Computed values

orthorhombic Fe7C3 (Pnma); optB86b-vdW; net magnetization: 1.17 μ_B/atom
chalcopyrite zinc tin diarsenide (I-42d); r2SCANh; aggregate shear modulus: 36.9 GPa; isotropic modulus of elasticity E: 93.0 GPa; aggregate Poisson's ratio: 0.259; single-crystal elastic constant C11: 96.3 GPa; single-crystal elastic constant C12: 47.9 GPa; single-crystal elastic constant C13: 47.7 GPa [experimental value: Young's modulus 98 GPa]
B20 RuGe (P213); BLYP; average volume per atom: 15.7 A^3/atom
rock-salt calcium monosulfide; AM05; average volume per atom: 22.5 A^3/atom [experimental value: volume 23.03 Å³/atom (diffraction)]
orthorhombic CePt (Cmcm); B3LYP; unit-cell edge length a: 4.024 Å; unit-cell parameter b: 11.699 Å; c: 4.417 Å [experimental value: a = 3.884, b = 10.845, c = 4.516 Å (diffraction, on the paper's own axes)]
CuMnO2 (C2/m); rVV10; B0: 114 GPa [experimental value: bulk modulus 116 GPa (monoclinic distorted delafossite, powder, synchrotron XRD in diamond anvil cell)]
K2WO4 (C2/m); HSE06, corrected for spin-orbit coupling; theoretical E_gap: 6.14 eV
monazite neodymium(III) phosphate; HSE06+D3; average volume per atom: 12.0 A^3/atom [experimental value: volume 12.14 Å³/atom (diffraction)]
orthorhombic Ba2YGaTe5 (Cmc2_1); vdW-DF3-opt2; average volume per atom: 34.9 A^3/atom [experimental value: volume 34.73 Å³/atom (153 K, diffraction)]
monoclinic WAl4 (Cm); DFT-r2SCAN; unit-cell edge length a: 5.238 Å; unit-cell parameter b: 17.673 Å; c: 5.196 Å; angle β between lattice vectors a and c: 99.78 °
hafnium tin carbide MAX phase; optB86b-vdW; average volume per atom: 17.2 A^3/atom
tetragonal CsInCl3 (I4/m); DFT-HSE06; theoretical E_gap: 2.98 eV [experimental value: optical gap 3.0 eV (charge-ordered distorted double perovskite, 300 K, optical absorbance)]
tetragonal CeRhIn5 (P4/mmm); DFT-r2SCAN; local spin moment on Ce: 0.96 μB [experimental value: ordered moment 0.8 μB (for Ce, incommensurate helix, moments in a-b plane)]
alpha-zinc molybdenum oxide; PBE0; theoretical smallest valence-to-conduction band separation at the same k-point: 6.13 eV [experimental value: optical gap 3.96 eV (roughly, as the cut-off of a 2 mm thickness, at an unstated temperature, by optical transmission, on a single crystal)]
2H-WSe2 (P63/mmc), on the r2SCAN+rVV10 structure; DD-r2SCANH with spin-orbit coupling; theoretical smallest valence-to-conduction band separation at the same k-point: 1.72 eV [experimental value: smallest direct gap 1.69 eV (0 K, reflectance of the A exciton)]
monoclinic Ba2B6O9(OH)4 (P2_1); rVV10; ΔHf: -2.38 eV per atom